formula & symmetry & case & functional & remark & result & observed \\
\hline
SrPdO3 & C2/m & +2% biaxial strain in the (010) plane & DFT (r2SCAN) & without LO-TO splitting & top optical phonon 610 cm-1 & - \\
MgTa2S6 & No. 44 & - & r2SCAN+rVV10 & - & calculated smallest direct gap 0.457 eV & - \\
ordered Rb1.5K0.5O & No. 115 & - & SCAN & - & hole mass (harmonic mean over directions) 3.279 m_e & - \\
CsRb3Co2O4 & No. 38 & - & BEEF-vdW & - & largest spin moment on one atom 2.290 μB & - \\
anti-CdI2-type Ti2O & - & +2% axial strain along [1-100] at fixed cross-section & DFT (PBEsol) & without LO-TO splitting & top optical phonon 492 cm-1 & - \\
MgHfO3 & No. 148 & - & AM05 & - & lowest optical phonon at the zone centre (negative if imaginary) 128.3 cm⁻¹; mean electronic relative permittivity 3.906; long-wavelength refractive index (mean over directions) 1.976; birefringence (extraordinary less ordinary index) -0.148 & - \\
YAgTe2 & No. 19 & - & DFT (PBEsol) & - & lowest optical phonon at the zone centre (negative if imaginary) 31.57 cm⁻¹ & - \\
TaCu2Al & No. 99 & - & DFT (r2SCAN) & - & energy of formation -0.15 eV/atom & - \\
TiRuCoGa & No. 216 & at 2 GPa & BEEF-vdW & - & density of states within about 0.2 eV of the Fermi level 0.147 states/eV per atom & - \\
LiTiPdIn & No. 216 & - & hybrid DFT (HSE06) & doubtful: it includes the strain energy of another functional's geometry & energy of formation -0.55 eV/atom & - \\
reidite (ZrSiO4) & - & (001) plane strained biaxially by +0.8% & hybrid DFT (HSE06) & - & lattice constant a 4.766 Å; lattice constant c 10.42 Å; density 5.146 g/cm³; mean distance to the nearest neighbour 1.737 Å; shortest distance from Si to its first shell of neighbours 1.653 Å; longest distance from Si to its first shell of neighbours 1.653 Å & unstrained ZrSiO4 (I41/a): a = 4.738, c = 10.506 Å; unstrained ZrSiO4 (reidite, scheelite type, I41/a): density 5.16 g/cm³ \\
BrCl & Cmcm & -0.5% biaxial strain in the (100) plane & HSE06+D3 & - & lowest optical phonon at the zone centre (negative if imaginary) -127.2 cm⁻¹ & - \\